Within r2SCAN, harmonic, Ba5Sb2O2 in P4/mmm is found to have a lowest optical phonon at Γ (negative if imaginary) by r2SCAN of 45 cm⁻¹, a highest phonon at Γ without the LO shift by r2SCAN of 357 cm⁻¹, a lowest phonon among the waves that double the cell (negative if imaginary) by r2SCAN of 17 cm⁻¹, a most imaginary phonon (negative, or 0 if there is none) by r2SCAN of 0 cm⁻¹, a top of the phonon spectrum by r2SCAN of 357 cm⁻¹ and a mean phonon frequency by r2SCAN of 115 cm⁻¹.

Within r2SCAN, harmonic, cubic Zr6Pt7Ga16 in Fm-3m, #225 is found to have a lowest optical phonon at Γ (negative if imaginary) by r2SCAN of -47 cm⁻¹, a highest phonon at Γ without the LO shift by r2SCAN of 229 cm⁻¹, a lowest phonon among the waves that double the cell (negative if imaginary) by r2SCAN of -59 cm⁻¹, a most imaginary phonon (negative, or 0 if there is none) by r2SCAN of -59 cm⁻¹ and a top of the phonon spectrum by r2SCAN of 232 cm⁻¹.

Within r2SCAN, harmonic, rhombohedral Ca3Cd2As2Se2 in R-3m, #166 is found to have a lowest optical phonon at Γ (negative if imaginary) by r2SCAN of 52 cm⁻¹, a highest phonon at Γ without the LO shift by r2SCAN of 241 cm⁻¹, a lowest phonon among the waves that double the cell (negative if imaginary) by r2SCAN of 29 cm⁻¹, a most imaginary phonon (negative, or 0 if there is none) by r2SCAN of 0 cm⁻¹, a top of the phonon spectrum by r2SCAN of 245 cm⁻¹ and a mean phonon frequency by r2SCAN of 136 cm⁻¹.

tetragonal Rh2TlAl in P4/mmm, #123 was studied in r2SCAN, harmonic, where its lowest optical phonon at Γ (negative if imaginary) by r2SCAN equals 78 cm⁻¹, its highest phonon at Γ without the LO shift by r2SCAN equals 331 cm⁻¹, its lowest phonon among the waves that double the cell (negative if imaginary) by r2SCAN equals 42 cm⁻¹, its most imaginary phonon (negative, or 0 if there is none) by r2SCAN equals 0 cm⁻¹, its top of the phonon spectrum by r2SCAN equals 352 cm⁻¹ and its mean phonon frequency by r2SCAN equals 164 cm⁻¹.

Within r2SCAN, harmonic, cubic Li3Ga3As4O12 in I-43d, #220 is found to have a lowest optical phonon at Γ (negative if imaginary) by r2SCAN of 50 cm⁻¹, a highest phonon at Γ without the LO shift by r2SCAN of 772 cm⁻¹, a lowest phonon among the waves that double the cell (negative if imaginary) by r2SCAN of 35 cm⁻¹, a most imaginary phonon (negative, or 0 if there is none) by r2SCAN of 0 cm⁻¹, a top of the phonon spectrum by r2SCAN of 773 cm⁻¹ and a mean phonon frequency by r2SCAN of 361 cm⁻¹.

tetragonal W5Si6 in I4/mmm, #139 was studied in r2SCAN, harmonic, where its lowest optical phonon at Γ (negative if imaginary) by r2SCAN equals 89 cm⁻¹, its highest phonon at Γ without the LO shift by r2SCAN equals 444 cm⁻¹, its lowest phonon among the waves that double the cell (negative if imaginary) by r2SCAN equals 47 cm⁻¹, its most imaginary phonon (negative, or 0 if there is none) by r2SCAN equals 0 cm⁻¹, its top of the phonon spectrum by r2SCAN equals 444 cm⁻¹ and its mean phonon frequency by r2SCAN equals 258 cm⁻¹.

Within r2SCAN, harmonic, monoclinic Ca7Zn16GeSb16 in C2/m, #12 (element: Ge) is found to have a lowest optical phonon at Γ (negative if imaginary) by r2SCAN of -12 cm⁻¹, a highest phonon at Γ without the LO shift by r2SCAN of 192 cm⁻¹, a lowest phonon among the waves that double the cell (negative if imaginary) by r2SCAN of -32 cm⁻¹, a most imaginary phonon (negative, or 0 if there is none) by r2SCAN of -32 cm⁻¹ and a top of the phonon spectrum by r2SCAN of 204 cm⁻¹.

Within r2SCAN, harmonic, spinel GeSi2N4 is found to have a lowest optical phonon at Γ (negative if imaginary) by r2SCAN of 269 cm⁻¹, a highest phonon at Γ without the LO shift by r2SCAN of 956 cm⁻¹, a lowest phonon among the waves that double the cell (negative if imaginary) by r2SCAN of 190 cm⁻¹, a most imaginary phonon (negative, or 0 if there is none) by r2SCAN of 0 cm⁻¹, a top of the phonon spectrum by r2SCAN of 988 cm⁻¹ and a mean phonon frequency by r2SCAN of 567 cm⁻¹.

monoclinic yttrium metaborate (YB3O6) in C2/c, #15 was studied in r2SCAN+rVV10, harmonic, where its lowest optical phonon at Γ (negative if imaginary) by r2SCAN equals 109 cm⁻¹, its highest phonon at Γ without the LO shift by r2SCAN equals 1457 cm⁻¹, its lowest phonon among the waves that double the cell (negative if imaginary) by r2SCAN equals -40 cm⁻¹, its most imaginary phonon (negative, or 0 if there is none) by r2SCAN equals -40 cm⁻¹ and its top of the phonon spectrum by r2SCAN equals 1588 cm⁻¹.

Ca3SbN in Pm-3m was studied in r2SCAN, harmonic, where its lowest optical phonon at Γ (negative if imaginary) by r2SCAN equals 115 cm⁻¹, its highest phonon at Γ without the LO shift by r2SCAN equals 322 cm⁻¹, its lowest phonon among the waves that double the cell (negative if imaginary) by r2SCAN equals 74 cm⁻¹, its most imaginary phonon (negative, or 0 if there is none) by r2SCAN equals 0 cm⁻¹, its top of the phonon spectrum by r2SCAN equals 476 cm⁻¹ and its mean phonon frequency by r2SCAN equals 204 cm⁻¹.

cubic molybdenum trioxide (MoO3) in I23, #197 was studied in r2SCAN, harmonic, where its lowest optical phonon at Γ (negative if imaginary) by r2SCAN equals 76 cm⁻¹, its highest phonon at Γ without the LO shift by r2SCAN equals 1004 cm⁻¹, its lowest phonon among the waves that double the cell (negative if imaginary) by r2SCAN equals 83 cm⁻¹, its most imaginary phonon (negative, or 0 if there is none) by r2SCAN equals 0 cm⁻¹, its top of the phonon spectrum by r2SCAN equals 1027 cm⁻¹ and its mean phonon frequency by r2SCAN equals 410 cm⁻¹. Experiment gives MoO3 (alpha, orthorhombic layered, Pnma) a highest zone-centre phonon of 992 cm⁻¹ (300 K, micro-Raman).

Within r2SCAN, harmonic, hexagonal LaCo2Al9 in P6/mmm, #191 is found to have a lowest optical phonon at Γ (negative if imaginary) by r2SCAN of 38 cm⁻¹, a highest phonon at Γ without the LO shift by r2SCAN of 489 cm⁻¹, a lowest phonon among the waves that double the cell (negative if imaginary) by r2SCAN of 35 cm⁻¹, a most imaginary phonon (negative, or 0 if there is none) by r2SCAN of 0 cm⁻¹, a top of the phonon spectrum by r2SCAN of 490 cm⁻¹ and a mean phonon frequency by r2SCAN of 246 cm⁻¹.

orthorhombic CsNbTeO6 in Imma, #74 was studied in r2SCAN, harmonic, where its lowest optical phonon at Γ (negative if imaginary) by r2SCAN equals -98 cm⁻¹, its highest phonon at Γ without the LO shift by r2SCAN equals 896 cm⁻¹, its lowest phonon among the waves that double the cell (negative if imaginary) by r2SCAN equals -91 cm⁻¹, its most imaginary phonon (negative, or 0 if there is none) by r2SCAN equals -98 cm⁻¹ and its top of the phonon spectrum by r2SCAN equals 908 cm⁻¹.

cubic silver phosphate was studied in r2SCAN, harmonic, where its lowest optical phonon at Γ (negative if imaginary) by r2SCAN equals -30 cm⁻¹, its highest phonon at Γ without the LO shift by r2SCAN equals 980 cm⁻¹, its lowest phonon among the waves that double the cell (negative if imaginary) by r2SCAN equals -15 cm⁻¹, its most imaginary phonon (negative, or 0 if there is none) by r2SCAN equals -30 cm⁻¹ and its top of the phonon spectrum by r2SCAN equals 1007 cm⁻¹.

HgIn14Ge6S28 in P-1 was studied in r2SCAN, harmonic, where its lowest optical phonon at Γ (negative if imaginary) by r2SCAN equals 24 cm⁻¹, its highest phonon at Γ without the LO shift by r2SCAN equals 332 cm⁻¹, its lowest phonon among the waves that double the cell (negative if imaginary) by r2SCAN equals 25 cm⁻¹, its most imaginary phonon (negative, or 0 if there is none) by r2SCAN equals 0 cm⁻¹, its top of the phonon spectrum by r2SCAN equals 338 cm⁻¹ and its mean phonon frequency by r2SCAN equals 174 cm⁻¹.

Within r2SCAN+rVV10, harmonic, orthorhombic Rb2CuNbTe4 in Fddd, #70 is found to have a lowest optical phonon at Γ (negative if imaginary) by r2SCAN of 18 cm⁻¹, a highest phonon at Γ without the LO shift by r2SCAN of 266 cm⁻¹, a lowest phonon among the waves that double the cell (negative if imaginary) by r2SCAN of 5 cm⁻¹, a most imaginary phonon (negative, or 0 if there is none) by r2SCAN of 0 cm⁻¹, a top of the phonon spectrum by r2SCAN of 274 cm⁻¹ and a mean phonon frequency by r2SCAN of 105 cm⁻¹.